L12 Ni3Pt (No. 221) by PBEsol → mass per unit volume 13.21 g cm⁻³, mean distance to the closest neighbouring atom 2.546 Å, unit cell dimension a 3.600 Å, average of the 12 shortest interatomic distances from the Ni site 2.546 Å [experiment: a = 3.65 Å (L1_2)]
InAlAsSb (R3m) by PBE → mass per unit volume 4.709 g cm⁻³, mean distance to the closest neighbouring atom 2.585 Å, unit cell dimension a 4.395 Å, cell length c 21.41 Å, mean radius of the first coordination shell around the arsenic site 2.479 Å
CaCdGe (No. 189) by PBEsol → mass per unit volume 5.630 g cm⁻³, mean distance to the closest neighbouring atom 2.852 Å, unit cell dimension a 7.215 Å, cell length c 4.419 Å, average of the 9 shortest interatomic distances from the Ge site 2.956 Å [experiment: a = 7.306, c = 4.479 Å (hexagonal P-62m, powder XRD)]
Ta2N (No. 166) by LDA → mass per unit volume 16.04 g cm⁻³, mean distance to the closest neighbouring atom 2.163 Å, unit cell dimension a 2.980 Å, cell length c 15.18 Å, average of the 3 shortest interatomic distances from the Ta site 2.163 Å [experiment: Ta2N (hexagonal): density 15.86 g/cm³]
ordered In0.75Ga0.25N (No. 215) by PBEsol → mass per unit volume 6.785 g cm⁻³, mean distance to the closest neighbouring atom 2.042 Å, unit cell dimension a 4.864 Å, average of the 4 shortest interatomic distances from the N site 2.109 Å
Ba2LaPaO6 (Fm-3m) by PBEsol → mass per unit volume 6.788 g cm⁻³, mean distance to the closest neighbouring atom 2.377 Å, unit cell dimension a 8.982 Å, average of the 6 shortest interatomic distances from the La site 2.336 Å
ScIn3O6 (No. 155), ordered R32 structure with 50% unlike-atom pairs by PBE → mass per unit volume 6.218 g cm⁻³, mean distance to the closest neighbouring atom 2.137 Å, unit cell dimension a 5.525 Å, cell length c 29.43 Å
AlInN2 (P4/nmm) by PBE → mass per unit volume 6.417 g cm⁻³, mean distance to the closest neighbouring atom 2.050 Å, unit cell dimension a 3.154 Å, cell length c 8.836 Å, average of the 6 shortest interatomic distances from the Al site 2.160 Å
InB3N2P2 (No. 187) by rev-vdW-DF2 → mass per unit volume 3.246 g cm⁻³, mean distance to the closest neighbouring atom 1.866 Å, unit cell dimension a 3.232 Å, average of the 3 shortest interatomic distances from the In site 1.866 Å
Al3GaN2As2 (No. 42) by PBE → mass per unit volume 4.181 g cm⁻³, mean distance to the closest neighbouring atom 2.108 Å, unit cell dimension a 7.052 Å, b-axis length 7.269 Å, cell length c 10.18 Å, average of the 4 shortest interatomic distances from the N site 2.030 Å
CuIn5Se8 (No. 216) by r2SCAN → mass per unit volume 5.898 g cm⁻³, mean distance to the closest neighbouring atom 2.596 Å, unit cell dimension a 11.27 Å, mean radius of the first coordination shell around the indium site 2.741 Å
Au2Al (No. 194) by r2SCAN → mass per unit volume 14.07 g cm⁻³, mean distance to the closest neighbouring atom 2.676 Å, unit cell dimension a 4.516 Å, cell length c 5.627 Å, average of the 14 shortest interatomic distances from the Au site 2.997 Å